Formula, Space group, Case, expt., Theory, RPBE equilibrium volume [Å³ per atom], ΔEf (RPBE) [eV atom⁻¹]
Al5C3N, P63mc, compare: mixture, volume 11.22 Å³/atom (diffraction), RPBE, 11.71, -0.273